crystal, space group, case, functional, remark, result, measured
Pb2CuInO3S, P4/nmm, -, LDA+U, -, calculated band gap E_g 0.54 eV, -
ZrFeCo4, F-43m, "ε_biax = -3.6% in the (001) plane, all other strains zero", GGA-PBEsol, -, average DOS within approximately ±0.2 eV of the Fermi level 1.117 states/eV per atom; spin polarization near the Fermi level -53.22 %; largest atomic spin magnetic moment 2.682 Bohr magnetons; magneto-crystalline anisotropy energy per atom (positive values indicate an easy axis) 0.012 meV atom⁻¹; magneto-crystalline anisotropy energy (MAE) per volume (positive values favour an easy axis) 0.173 MJ/m³; atomic orbital magnetic moment (most magnetic element) 0.067 Bohr magnetons, -
chi-WCo3, -, spin-unpolarized, TM, -, average DOS within approximately ±0.2 eV of the Fermi level 0.995 states/eV per atom, -
chalcopyrite MgSiAs2, -, applied [100]–[001] shear of +0.75%, r²SCAN, -, optical absorption threshold at 10 per micron 2.610 eV; optical reflectivity at a wavelength of 589 nm 31.26 %; refractive index at 589 nm 3.537; k at 589 nm 0.009; refractive index at 193 nm 1.619; k at 193 nm 2.450, -
Sr2SnSb2, Cmc21, -, HSEsol, -, calculated band gap E_g 0.35 eV, -
NiGaSn2O6, R3, -, r²SCAN, -, formation energy per atom -1.61 eV atom⁻¹, -
orthopyroxene MgGeO3, -, "biaxial ε_∥ = -1.5%, (001) plane", GGA-PBEsol, -, calculated smallest direct gap 3.071 eV, "unstrained MgGeO3 (Pbca): optical gap = 5.68 eV (polycrystal, 295 K, diffuse reflectance)"
Pd2PtNi5, Cmmm, -, GGA-PBEsol, -, total magnetic moment per atom 0.56 Bohr magnetons per atom, -
MgZn2O3, I-4m2, "biaxial ε_∥ = +2%, (110) plane", HSE06@PBE, -, calculated band gap E_g 3.13 eV, "MgZn2O3 (alloy, P63mc): band gap = 3.99 eV (film, optical transmission)"
NaBaCoH6, F-43m, -, RPA@r²SCAN, -, formation energy per atom -0.38 eV atom⁻¹, -
Hf2PdNi3Al2, P3m1, -, MACE-MPA-0 (machine-learned potential), -, bulk modulus K 158 GPa, -
Pd8SbP2, C2/m, -, GGA-PBEsol, -, average DOS within approximately ±0.4 eV of the Fermi level 0.379 states/eV per atom; G_Hill 40.48 GPa; aggregate Young's modulus Y (VRH) 113.0 GPa; Poisson's ratio (Hill) 0.396; v_L (polycrystal) 4.749 km s⁻¹; polycrystalline transverse sound velocity 1.973 km s⁻¹, -
ordered Ta0.5Nb0.5Mo, Pmmm, "biaxial ε_∥ = -3%, (010) plane", GGA-PBEsol, -, lowest zone-center optical phonon frequency (negative if imaginary) 162.4 1/cm, -
Mn2CdGa, P4/mmm, -, GGA-PBEsol, -, ⟨d_NN⟩ 2.714 angstrom; a 3.948 angstrom; c-axis length 3.724 angstrom; mean bond length between the Cd site and its 12 nearest neighbours 2.740 angstrom, -
BiOF, R-3m, -, rVV10, -, average electron effective mass 0.51 m_e, -
C34H20F4O2, P-1, pressurized to 6 GPa, r²SCAN+D3(BJ), without LO-TO splitting, maximum zone-center phonon frequency (no LO-TO splitting) 3283 1/cm, -
MnFe3PdNi3, Imm2, -, OFR2, -, average DOS within approximately ±0.2 eV of the Fermi level 0.776 states/eV per atom; spin polarization near the Fermi level -33.61 %; largest atomic spin magnetic moment 3.210 Bohr magnetons, -
Zr2Te, Cmcm, "ε_biax = +3% in the (010) plane, all other strains zero", r²SCAN, -, average DOS within approximately ±0.2 eV of the Fermi level 0.633 states/eV per atom; energy difference ΔE with respect to the unstrained lattice 27.89 meV atom⁻¹; ⟨σ_∥⟩ (tension positive) 6.182 GPa, -
cubic Laves phase TiCr2, -, +2.4% [111] uniaxial strain, HSE, "doubtful: the k-mesh, or the interpolation on it, may be too coarse", average DOS within approximately ±0.2 eV of the Fermi level 0.336 states/eV per atom, -
Zr2Pd7, C2/m, -, MACE-MPA-0 (machine-learned potential), -, V/N 17.0 A^3/atom, -
TaCoNi2, Pmmn, -, SevenNet-l3i5 (machine-learned potential), -, V/N 12.2 A^3/atom, -
Y4SeS2, R-3m, -, r²SCAN+rVV10, -, elastic constant C33 129.7 GPa; elastic constant C44 42.81 GPa; Poisson's ratio (Hill) 0.281, -
COTe, R3m, -, LDA, -, V/N 23.4 A^3/atom, -
YTiCu6, Pmm2, -, GGA-PBEsol, without LO-TO splitting, maximum zone-center phonon frequency (no LO-TO splitting) 276 1/cm, -